Formula, Symmetry, Case, Method, Remark, Result, experiment
Na2Mg2SiSe, Pmm2, -, PW91, -, V/N 28.1 Å3/atom, -
Ag2MgHgAs2S6, P1, -, HSE06@PBE, -, calculated E_gap 2.37 eV, -
PbHg3SeTe3, P4/mmm, pressure: 1.5 GPa, GGA-PBEsol, -, relative change in volume ΔV/V_0 -2.562 %, -
Cu2MnSn, Ama2, under uniaxial strain of +1% in the [100] direction, PET-OMat-S (machine-learned potential), not the ground state, "E_strain 0.568 meV per atom; σ (uniaxial, tension positive) 1.217 GPa", -
CuTaS3, Pnma, "+2.4% biaxial strain in the (001) plane, other dimensions held", PW91, -, electron effective mass 1.14 m_e, -
rock-salt BaS, Fm-3m, pressure: 3 GPa, revTPSS, -, calculated E_gap 2.13 eV, "BaS (rock salt, Fm-3m) at ambient pressure: band gap = 3.8 eV"
MnFeNi2, Imm2, (001)-plane biaxial strain: +1.5%, GGA-PBEsol, -, DOS within ~0.4 eV of E_F 1.375 states/eV per atom; highest spin magnetic moment among all atomic sites 2.329 μB; E_strain 4.150 meV per atom; average in-plane stress (σ_xx + σ_yy)/2 (tensile > 0) 3.906 GPa, -
PbCdTe2, P-6m2, -, DFT-LDA, -, DOS within ~0.2 eV of E_F 0.057 states/eV per atom, -
Al2AsP, R3m, -, GW (G₀W₀@PBE), -, calculated E_gap 2.05 eV, -
Cu2GeSe3, Cc, -, HSE, -, calculated E_gap 0.42 eV, "band gap = 0.81 eV (300 K, optical absorption edge)"
HfSSe, P3m1, "+1.5% (0001) biaxial strain, out-of-plane dimension fixed", DFT-LDA, -, calculated E_g (direct) 1.446 eV, -
cubic BaZrO3, Pm-3m, +2% biaxial strain in the (111) plane, GW (G₀W₀@PBE), -, calculated E_gap 4.32 eV, "unstrained BaZrO3 (Pm-3m): band gap = 4.93 eV (powder, diffuse reflectance)"
BaSrZr2O6, Pmm2, -, GGA-PBEsol, -, lowest zone-center optical phonon frequency (negative if imaginary) 45.90 1/cm, -
WGe2SiO8, C2/m, -, SevenNet-0+D3(BJ) (machine-learned potential), -, V/N 9.8 Å3/atom, -
Ir2PtCuAl8, C222, -, r²SCAN, -, DOS within ~0.4 eV of E_F 0.393 states/eV per atom, -
MgGdGa, P-62m, -, GGA-PBEsol, -, net magnetic moment μ 2.34 μ_B/atom, -
Zr4Fe2In5, P2/m, -, GGA-PBE, -, unit-cell parameter a 7.581 angstrom; lattice constant b 3.300 angstrom; unit-cell edge length c 9.131 angstrom; cell angle beta (conventional cell) 94.70 degrees, -
Cu, -, -, GGA-PBE, -, S-wave velocity of the polycrystalline material 2.452 km s⁻¹; θ_D from the mean sound velocity 359.0 K, "transverse speed of sound = 2.325 km/s (polycrystal, 295 K), Debye temperature = 310 K (fcc, X-ray diffraction)"
TiPSe3, R-3, -, DFT-LDA, -, DOS within ~0.2 eV of E_F 0.789 states/eV per atom; highest spin magnetic moment among all atomic sites 0.006 μB; spin polarization P close to the Fermi level 10.62 %, -
InAlPSb, Pmm2, under uniaxial strain of -1.2% in the [001] direction, GGA-PBE, -, calculated E_gap 0.36 eV, -
MnSi, Pm-3m, -, DFT-LDA, -, V/N 10.4 Å3/atom, MnSi (P213): volume = 11.82 Å³/atom (diffraction)
GaNi2Al, Fm-3m, -, GGA-PBEsol, -, lowest zone-center optical phonon frequency (negative if imaginary) 159.9 1/cm, -
alpha-Ti3AlC2, -, (0001)-plane biaxial strain: -0.5%, GGA-PBEsol, -, strain perpendicular to the (0001) plane 0.240 %, -
MoO3, -, "free-standing 2D crystal, -0.75% equibiaxial in-plane strain", PET-OMAD-S (machine-learned potential), -, E_strain 0.987 meV per atom; average in-plane stress (tensile positive) -1.228 N/m, -